First-principles data

With r²SCAN+rVV10, we obtain for Ti$_{2}$NbAl$_{2}$ (#38) a formation energy of -0.27 eV/atom.
With hybrid DFT (HSE06), we obtain for tetragonal YOF (#129) a formation energy of -4.06 eV/atom. Measurements on YOF (R-3m) find a formation enthalpy of -1235 kJ/mol (powder, 298 K, oxide melt drop solution calorimetry).
Calculations on LaPdGe$_{2}$Si (#107) with AM05 yield a formation energy of -0.74 eV/atom.
With hybrid DFT (HSE06), we obtain for Mg2TiO4 (P-3m1) a formation energy of -2.91 eV/atom. As measured, Mg2TiO4 (Fd-3m) has a formation enthalpy of -3.2041 eV/atom (298 K).
With DFT (LDA), we obtain for ordered Ga$_{0.25}$Al$_{0.75}$P$_{0.75}$As$_{0.25}$ (#25) a formation energy of -0.51 eV/atom.
Calculations on Sc$_{2}$S$_{3}$ (#70) with DFT (LDA) (remark: doubtful: it includes the strain energy of another functional's geometry) yield a formation energy of -2.17 eV/atom. As measured, Sc2S3 (Fddd) has a formation enthalpy of -1171.5 kJ/mol (298 K).
With PET-MAD-S 1.6 (machine-learned potential), we obtain for LaYCu$_{2}$Ga$_{2}$ (#164) a formation energy of -0.54 eV/atom.
With hybrid DFT (HSE06), we obtain for PbCd$_{2}$ZnSe$_{4}$ (#6) a formation energy of -0.65 eV/atom.
Calculations on LaYPd$_{4}$Al$_{2}$ (#187) with DFT (PBEsol) yield a formation energy of -0.90 eV/atom.
With DFT (PBEsol), we obtain for ScGaAl3N5 (Imm2) a formation energy of -1.28 eV/atom.
Calculations on Cu2ZnPbS2Se2 (Fmm2) with DFT (PBEsol) yield a formation energy of -0.34 eV/atom.
Calculations on NaAgF$_{2}$ (#194) with hybrid DFT (HSE06) yield a formation energy of -1.96 eV/atom.
Calculations on CdIn$_{4}$As$_{4}$Se (#160) with DFT (PBEsol) yield a formation energy of -0.26 eV/atom.
Calculations on La3Y3Au4Zn2 (I4/mmm) with DFT (r2SCAN) yield a formation energy of -0.69 eV/atom.
With r²SCAN+rVV10, we obtain for BeB$_{2}$C$_{2}$ (#58) (remark: doubtful: it includes the strain energy of another functional's geometry) a formation energy of -0.03 eV/atom.
With DFT (PBEsol), we obtain for Ba$_{2}$SrHf$_{3}$O$_{9}$ (#164) (remark: doubtful) a formation energy of -3.41 eV/atom.